PBEsol run on AlB2-type YB2 [P6/mmm], +1% uniaxial strain along [11-20] finished: ρ(300 K) = 13.2 micro-ohm cm [measured: unstrained YB2 (P6/mmm): resistivity 39 μΩ cm (300 K)]